Calculated properties

9R-BaRuO3 (space group R-3m) by LAK (remark: in its own antiferromagnetic order) → net magnetic moment μ 0.0 Bohr magnetons per atom [measured: BaRuO3 (3C cubic perovskite, Pm-3m): saturation moment per atom 0.16 μB]
Ni2TiAl (space group Fm-3m) by rev-vdW-DF2 → net magnetic moment μ 0.0 Bohr magnetons per atom
CaIrO3 (space group Cmcm) by DFT (LDA) → net magnetic moment μ 0.0 Bohr magnetons per atom [measured: saturation moment per atom 0.008 μB (polycrystal, 5 K, SQUID magnetometry)]
RuO$_{2}$ (space group Pa-3) by SCAN (remark: in its own antiferromagnetic order) → net magnetic moment μ 0.0 Bohr magnetons per atom
BaMn2As2 (space group I4/mmm) by DFT-r2SCAN (remark: in its own antiferromagnetic order) → net magnetic moment μ 0.0 Bohr magnetons per atom
Ru$_{2}$Gd (space group P6$_{3}$/mmc) by AM05 → net magnetic moment μ 2.3 Bohr magnetons per atom [measured: saturation moment per atom 2.1 μB (MgZn2 type, 0 K)]
W$_{10}$O$_{29}$ (space group P2/m) by DFT-PBE → net magnetic moment μ 0.0 Bohr magnetons per atom
Nb$_{2}$Mn$_{4}$O$_{9}$ (space group P-3c1) by PBE+D3 (remark: D3 may have made this false; in its own antiferromagnetic order) → net magnetic moment μ 0.0 Bohr magnetons per atom
TaYbBa$_{2}$O$_{6}$ (space group Fm-3m) by r2SCAN+rVV10 → net magnetic moment μ 0.1 Bohr magnetons per atom
inverse spinel Fe$_{2}$MgO$_{4}$ (space group Imma) by DFT (LDA) → net magnetic moment μ 0.1 Bohr magnetons per atom [measured: Fe2MgO4 (spinel, Fd-3m): saturation moment per atom 0.157 μB]
ScNi2 (space group Fd-3m) by DFT-PBE → net magnetic moment μ 0.0 Bohr magnetons per atom
A15 PbNb$_{3}$ by B3LYP → net magnetic moment μ 0.2 Bohr magnetons per atom
tetragonal CeC$_{2}$ by r2SCANh (remark: in its own antiferromagnetic order) → net magnetic moment μ 0.0 Bohr magnetons per atom
FeGe2 (space group I4/mcm) by MS2 (remark: in its own antiferromagnetic order) → net magnetic moment μ 0.0 Bohr magnetons per atom
BaMnO3 (space group P63mc) by BLYP (remark: in its own antiferromagnetic order) → net magnetic moment μ 0.0 Bohr magnetons per atom
brownmillerite Co$_{2}$Sr$_{2}$O$_{5}$ (space group Ima2) by r2SCAN0 (remark: in its own antiferromagnetic order) → net magnetic moment μ 0.0 Bohr magnetons per atom